{"compound": "Sr₂CuGa", "space_group": "R3m", "method": "r2SCAN", "ratio of the second-greatest to the greatest of the three principal plasma energies": 1, "share of sunlight that a flat surface absorbs [%]": 34, "transmittance of daylight through a film 10 nm thick [%]": 50, "plasmonic quality −ε1/ε2 at 633 nm": 0.77, "reflectance at 633 nm [%]": 62, "contrast of the reflectance between polarisations at 633 nm [points]": 4}
{"compound": "monoclinic Li₂ZrO₃", "space_group": "C2/c", "method": "PBE0", "formation energy [eV/atom]": -2.85, "experiment": "formation enthalpy -1757.3 kJ/mol (298 K)"}
{"compound": "Ga2Si2O7", "space_group": "C2/c", "method": "a learned potential, at 300 K with vibrations, on a structure that the potential relaxed and DFT didn't", "volume at 300 K with vibrations by a learned potential [Å³ per atom]": 10.95}
{"compound": "TeSe₂", "space_group": "C2", "method": "Boltzmann equation in r2SCAN+rVV10", "share of the lattice thermal conductivity that is tunnelling between modes at 300 K by the Boltzmann equation in r2SCAN [%]": 1.89, "ratio of the best direction's lattice thermal conductivity to the worst's at 300 K by the Boltzmann equation in r2SCAN": 3.31, "lattice thermal conductivity in its worst direction at 300 K by the Boltzmann equation in r2SCAN [W/(m K)]": 1.11, "mean width of the phonons, as a share of their frequency, at 300 K by the Boltzmann equation in r2SCAN [%]": 2.09, "mean lattice thermal conductivity in r2SCAN with dispersion forces at 300 K [W/(m K)]": 2.11}
{"compound": "orthorhombic perovskite CaCrO₃", "method": "r2SCAN+U, at 300 K with vibrations", "volume at 300 K with vibrations by r2SCAN+U [Å³ per atom]": 10.62}
{"compound": "Hf₂NiGa₃", "space_group": "R-3m", "method": "PBEsol", "resistivity at 300 K of a square wire 8 nm wide [μΩ cm]": 41.3}
{"compound": "Cu₂CdSiSeS₃", "space_group": "Cm", "method": "r2SCAN+rVV10", "largest acousto-optic figure of merit for longitudinal sound [10⁻¹⁵ s³/kg]": 13.00, "largest Brillouin figure n⁷p²/ρv [10⁻⁹ m² s/kg]": 401, "change of the mean refractive index with pressure [10⁻³ per GPa]": -0.24, "largest stress-optic coefficient [per TPa]": 36.56}
{"compound": "Na₄IrO₅ (101)", "space_group": "I4", "method": "r2SCAN", "remark": "may be polar", "surface energy [J/m2]": 0.67}
{"compound": "In₆S₇", "space_group": "P2₁/m", "method": "PBEsol-1/2", "excess of the least direct gap over the band gap in PBEsol-1/2 [eV]": 0.07}
{"compound": "Cu2CdSiS4", "space_group": "I-42m", "system": "(001) surface", "method": "r2SCAN", "ionization potential [eV]": 5.11}
{"compound": "MnInAlS₄", "space_group": "R3m", "method": "HSE06", "calculated band gap [eV]": 1.79}
{"compound": "Nb3Ir", "space_group": "Pm-3n", "system": "(221) surface", "method": "r2SCAN", "work function [eV]": 3.83}
{"compound": "La₂PdSe₃", "space_group": "Pnma", "method": "AMSET without the carriers' screening of phonons (r2SCAN's bands fitted to HSE06's, with spin-orbit coupling)", "mobility of electrons at 600 K by AMSET [cm²/(V s)]": 8, "peak power factor with electrons at 600 K by AMSET [μW/(cm K²)]": 6.4, "Seebeck coefficient with 10¹⁹ electrons per cm³ at 600 K by AMSET [μV/K]": -408, "peak figure of merit with electrons at 600 K for an assumed lattice": 0.30, "mobility of electrons at 600 K by AMSET along the second-best axis [cm²/(V s)]": 7, "rate at which polar phonons scatter electrons in the pure crystal at 600 K [per ps]": 247.0}
{"compound": "La2NiTiO6", "space_group": "P21/c", "system": "(010) surface", "method": "r2SCAN+U", "surface energy [J/m2]": 1.27}
{"compound": "In2Se5", "space_group": "C2/m", "system": "(20-1) surface", "method": "r2SCAN+rVV10", "ionization potential [eV]": 5.63}
{"compound": "Ba2BiScO6", "space_group": "Fm-3m", "method": "r2SCANh", "volume [Å³/atom]": 14.6}
{"compound": "SrAu₂SiSe₄", "space_group": "C222₁", "method": "r2SCAN+rVV10", "formation energy [eV/atom]": -0.79}
{"compound": "zinc-blende GaAs", "method": "r2SCAN+rVV10", "volume [Å³/atom]": 22.5, "experiment": "volume 22.59 Å³/atom (diffraction)"}
{"compound": "TaV₂C₂", "space_group": "R-3m", "method": "r2SCAN", "share of the positive part of the expansion at 300 K that modes with a negative Grüneisen parameter cancel, by r2SCAN [%]": 0.00, "mean linear thermal expansion at 300 K in the full quasi-harmonic approximation by r2SCAN [10⁻⁶/K]": 5.4}
{"compound": "Ba2Ga2O5", "space_group": "Pbca", "method": "r2SCAN", "volume [Å³/atom]": 15.9}
{"compound": "SiTe", "space_group": "Pnma", "method": "r2SCAN", "bulk modulus [GPa]": 19}
{"compound": "SbP₂O₇ (010)", "space_group": "P2₁/c", "method": "r2SCAN", "surface energy [J/m2]": 0.73}
{"compound": "Zn₂AlO₂N", "space_group": "Cmc2₁", "method": "r2SCAN", "lattice thermal conductivity in its best direction at 300 K by the Boltzmann equation in r2SCAN [W/(m K)]": 26.55}
{"compound": "MoB-type WB (105)", "method": "PBEsol", "surface energy [J/m2]": 3.15}
{"compound": "LiAg3O4", "space_group": "P2/m", "method": "r2SCAN", "calculated band gap [eV]": 0.00}
{"compound": "Sc₂SeS₂", "space_group": "Immm", "method": "Boltzmann equation in r2SCAN", "mean lattice thermal conductivity at 300 K by the Boltzmann equation in r2SCAN [W/(m K)]": 9.84, "lattice thermal conductivity in its worst direction at 300 K by the Boltzmann equation in r2SCAN [W/(m K)]": 7.31, "ratio of the best direction's lattice thermal conductivity to the worst's at 300 K by the Boltzmann equation in r2SCAN": 1.71, "mean width of the phonons, as a share of their frequency, at 300 K by the Boltzmann equation in r2SCAN [%]": 1.40, "share of the lattice thermal conductivity that is tunnelling between modes at 300 K by the Boltzmann equation in r2SCAN [%]": 1.48}
{"compound": "PbBi2Nb2O9", "space_group": "Cmc21", "method": "Meep, on r2SCAN with the gap of HSE06", "wire-grid extinction ratio at 248 nm [dB]": 10.5, "wire-grid transmittance at 248 nm [%]": 57}
{"compound": "Zn₃Te₂Se", "space_group": "Imm2", "method": "HSE06", "calculated band gap [eV]": 2.12}
{"compound": "LaPtBr", "space_group": "P-3m1", "method": "AMSET (on r2SCAN's bands)", "mobility of electrons in the photodiode [cm²/(V s)]": 1.1, "mobility of holes in the photodiode [cm²/(V s)]": 1.0}
{"compound": "Na₃Lu(PO₄)₂", "space_group": "C2/m", "method": "r2SCAN0", "formation energy [eV/atom]": -2.82}
{"compound": "chalcopyrite CuAlTe₂", "method": "HSE06, on the structure from r2SCAN", "electronic permittivity in HSE06": 7.81}
{"compound": "BaCu₂Ge", "space_group": "Pmmn", "method": "PBEsol", "phonon-limited resistivity at 300 K along the best direction [μΩ cm]": 20.01, "ratio of the highest to the lowest resistivity by direction": 4.47, "phonon-limited resistivity at 77 K by Ziman's formula [μΩ cm]": 6.67, "rise of the phonon-limited resistivity with temperature at 300 K [% per K]": 0.347, "Drude lifetime of the electrons at 300 K [fs]": 15.6, "plasma energy in PBEsol [eV]": 3.06}